DFT results

Within r²SCAN, GaAlAsP (R3m) is found to have a bulk modulus B_0 of 81 GPa.

In the lab, LaFeO3 (Pnma) shows a bulk modulus of 172 GPa (high-pressure diffraction). Within r²SCAN+U, orthorhombic LaFeO3 is found to have a bulk modulus B_0 of 176 GPa.

Within r²SCAN+rVV10, Na3Mg2SbO6 (C2/m) is found to have a bulk modulus B_0 of 110 GPa.

Within r²SCAN, TaNb3Ga2C2 (P3m1) is found to have a bulk modulus B_0 of 193 GPa.

I-Cu2WS4 was studied in r²SCAN+D4, where its bulk modulus B_0 equals 30 GPa.

BeSiP2 (I-42d) was studied in r²SCAN+rVV10, where its bulk modulus B_0 equals 101 GPa.

Within r²SCAN+U, braunite (Mn7SiO12) is found to have a bulk modulus B_0 of 183 GPa.

MgMn2(PO4)2F2 (P-1) was studied in r²SCAN+U, where its bulk modulus B_0 equals 94 GPa.

TlScCr2O8 (P-3m1) was studied in r²SCAN+U, where its bulk modulus B_0 equals 40 GPa.

Li2Ti3O7 (P21/m) was studied in r²SCAN, where its bulk modulus B_0 equals 103 GPa.

Within r²SCAN+U, Fe3CrV4O16 (P2/m) is found to have a bulk modulus B_0 of 103 GPa.

Rb2Cd2Si2O7 (P-31m) was studied in r²SCAN+rVV10, where its bulk modulus B_0 equals 121 GPa.

DyAlO3 (Pnma) was studied in r²SCAN, where its bulk modulus B_0 equals 213 GPa.

Within r²SCAN+rVV10, CdAlSbS (R3m) is found to have a bulk modulus B_0 of 57 GPa.

Within r²SCAN+rVV10, CaY3Ag4 (P4/mmm) is found to have a bulk modulus B_0 of 66 GPa.

Within r²SCAN, ZnBeSi2N4 (Pc) is found to have a bulk modulus B_0 of 221 GPa.

CaMg14NiO16 (Pmmm) was studied in r²SCAN+U, where its bulk modulus B_0 equals 163 GPa.

tetragonal LaOF was studied in r²SCAN, where its bulk modulus B_0 equals 114 GPa.

Within r²SCAN, Ti10Ga3As3 (P-62m) is found to have a bulk modulus B_0 of 137 GPa.

ScIrSi (Pnma) was studied in r²SCAN+rVV10, where its bulk modulus B_0 equals 185 GPa.

La2NiZrO6 (P21/c) was studied in r²SCAN+U, where its bulk modulus B_0 equals 159 GPa.

Ti8O13 (R-3) was studied in r²SCAN+rVV10, where its bulk modulus B_0 equals 182 GPa.

CsAlS2 (C2/c) was studied in r²SCAN, where its bulk modulus B_0 equals 31 GPa.

K3SiTe3 (C2/m) was studied in r²SCAN+rVV10, where its bulk modulus B_0 equals 18 GPa.